First-principles data

According to HSE, the (010) surface of La3RuSn (P21/m) (7.2 Å film) has a mean density of states in a window of roughly ±0.2 eV centred on EF of 0.556 states/eV per atom.
At the vdW-DF-cx level, the (010) surface of FeCoPt2 (Cm) (8.0 Å film) shows a mean density of states in a window of roughly ±0.2 eV centred on EF of 1.020 states/eV per atom, a spin polarization ratio near the Fermi energy of -61.11 % and a maximum site-projected spin moment of 3.164 μB.
According to GGA-PBEsol, CaCuO2 (Cmcm, #63) has a mean density of states in a window of roughly ±0.2 eV centred on EF of 0.172 states/eV per atom.
According to GGA-PBEsol, the La2RhAl4Ge2 (100) surface (I4/mmm, #139) (8.5 Å thick film) has a mean density of states in a window of roughly ±0.2 eV centred on EF of 0.585 states/eV per atom.
According to r²SCAN, YFe2GeP (I4mm, #107) has a mean density of states in a window of roughly ±0.2 eV centred on EF of 0.520 states/eV per atom, a Hill shear modulus of 100.7 GPa, a Hill Young's modulus EH of 246.8 GPa, a C11 of 301.0 GPa, a C12 of 96.81 GPa and a C13 of 90.15 GPa.
At the DFT-LDA level, a (110) film of ScPt2In (roughly 9 Å in thickness, outermost In sites occupied by Ga) shows a mean density of states in a window of roughly ±0.2 eV centred on EF of 0.431 states/eV per atom.
According to r²SCAN+rVV10, VSiSb (P4/nmm, #129) has a mean density of states in a window of roughly ±0.2 eV centred on EF of 0.198 states/eV per atom.
According to GGA-PBEsol, MnPt3 (P63/mmc) has a mean density of states in a window of roughly ±0.2 eV centred on EF of 1.006 states/eV per atom, a spin polarization ratio near the Fermi energy of 18.99 % and a maximum site-projected spin moment of 3.753 μB. When MnPt3 (Pm-3m) is measured, the ordered moment is 3.6 μB (for Mn, 77 K, neutron diffraction with magnetization).
At the GGA-PBEsol level, the (100) surface of PtPd6Au2 (C2/m) (12.5 Å film) shows a mean density of states in a window of roughly ±0.2 eV centred on EF of 1.632 states/eV per atom.
At the HISS level, the Mg4ScZn5 (101) surface (P4/mmm, #123) (12.8 Å thick film) (remark: doubtful) shows a mean density of states in a window of roughly ±0.2 eV centred on EF of 0.353 states/eV per atom.
According to MGGAC, the Ag2Al (001) surface (C2/c, #15) (9.2 Å thick film) has a mean density of states in a window of roughly ±0.2 eV centred on EF of 0.346 states/eV per atom.
At the HSE level, the (100) surface of Ta8Nb5 (P-1) (15.7 Å film) shows a mean density of states in a window of roughly ±0.2 eV centred on EF of 0.966 states/eV per atom.
According to GGA-PBEsol, the (110) surface of Ru2Rh2NiAl5 (P4mm) (6.3 Å film) has a mean density of states in a window of roughly ±0.2 eV centred on EF of 0.601 states/eV per atom.
At the HSE level, the (100) surface of Cu5Zn2Al (I4/mmm) (3.7 Å film) (remark: doubtful) shows a mean density of states in a window of roughly ±0.2 eV centred on EF of 0.212 states/eV per atom.
At the r²SCAN+SOC level, the HfZrAg (110) surface (I4mm, #107) (9.0 Å thick film) shows a mean density of states in a window of roughly ±0.2 eV centred on EF of 1.158 states/eV per atom.
At the HSEsol level, the (001) surface of LaNiCu2 (P-1) (12.0 Å film) shows a mean density of states in a window of roughly ±0.2 eV centred on EF of 0.467 states/eV per atom.
According to r²SCAN+SOC, the InSnSb (11-20) surface (P3m1, #156) (6.4 Å thick film) has a mean density of states in a window of roughly ±0.2 eV centred on EF of 0.228 states/eV per atom.
According to DFT-LDA, the (010) surface of ZrTiTe3 (P21/m) (3.8 Å film) has a mean density of states in a window of roughly ±0.2 eV centred on EF of 0.966 states/eV per atom.
At the HISS level, the (001) surface of Ca3Ni4In4 (I-43m) (11.5 Å film) shows a mean density of states in a window of roughly ±0.2 eV centred on EF of 0.421 states/eV per atom.
At the mBEEF level, a (101) film of Y3Rh2Sn (about 10 Å thick (on the ordered crystal's own axes), with Co for the outermost Rh) shows a mean density of states in a window of roughly ±0.2 eV centred on EF of 0.619 states/eV per atom.
At the GGA-PBEsol level, the MgRh4Ge6 (001) surface (I-42m, #121) (13.6 Å thick film) shows a mean density of states in a window of roughly ±0.2 eV centred on EF of 0.350 states/eV per atom.
According to r²SCAN, the (0001) surface of ScPd2In2 (P-3m1) (10.9 Å film) has a mean density of states in a window of roughly ±0.2 eV centred on EF of 0.315 states/eV per atom.
At the HSE level, MoRh3Al2 (P4/mmm) shows a mean density of states in a window of roughly ±0.2 eV centred on EF of 0.192 states/eV per atom.
At the HSE level, the SrRuSi3 (100) surface (I4mm, #107) (6.3 Å thick film) shows a mean density of states in a window of roughly ±0.2 eV centred on EF of 0.342 states/eV per atom.
At the r²SCAN level, the Y2IrSi (010) surface (Amm2, #38) (4.1 Å thick film) shows a mean density of states in a window of roughly ±0.2 eV centred on EF of 0.967 states/eV per atom.
According to HSE, the (0001) surface of Rh2Pd (P-3m1) (13.2 Å film) has a mean density of states in a window of roughly ±0.2 eV centred on EF of 1.020 states/eV per atom.
At the HSE level, Ga2Sn2Bi (P4/mbm, #127) shows a mean density of states in a window of roughly ±0.2 eV centred on EF of 0.420 states/eV per atom.
According to r²SCAN, the RuPdAs (110) surface (F-43m, #216) (10.1 Å thick film) has a mean density of states in a window of roughly ±0.2 eV centred on EF of 0.575 states/eV per atom.
According to GGA-PBEsol, Ti2MoCu (P4/mmm, #123) has a mean density of states in a window of roughly ±0.2 eV centred on EF of 0.957 states/eV per atom, an average band velocity magnitude at EF of 3.262 10⁵ m/s, a Hill shear modulus of 46.67 GPa, a Hill Young's modulus EH of 127.4 GPa, a C11 of 241.4 GPa and a C12 of 144.4 GPa.
At the HSEsol+SOC level, the La3Ir (100) surface (Pnma, #62) (7.3 Å thick film) shows a mean density of states in a window of roughly ±0.2 eV centred on EF of 0.872 states/eV per atom.
At the WC level, Pt7Au2 (P-31m, #162) shows a mean density of states in a window of roughly ±0.2 eV centred on EF of 1.371 states/eV per atom.
According to EV93, the IrRh4 (110) surface (I4/m, #87) (12.7 Å thick film) has a mean density of states in a window of roughly ±0.2 eV centred on EF of 1.463 states/eV per atom.